crystal & symmetry & theory & result & experiment \\
\hline
BaMnO3 & P63mc & optB86b-vdW & V/N 13.3 Å³ per atom & BaMnO3 (P63/mmc): volume 13.03 Å³/atom (diffraction) \\
orthorhombic CrB & - & rVV10 & V/N 8.4 Å³ per atom & volume 8.50 Å³/atom (diffraction) \\
SnMnCo2 & Fm-3m, #225 & vdW-DF2 & E_f 0.04 eV per atom & formation enthalpy -62.5 kJ/mol, or -0.162 eV per atom (give or take 0.029, at 298 K, by direct synthesis calorimetry) \\
Sn2Ta2O7 & Fd-3m & GGA-PBE & lattice parameter a 10.719 Å & a = 10.47 Å (diffraction) \\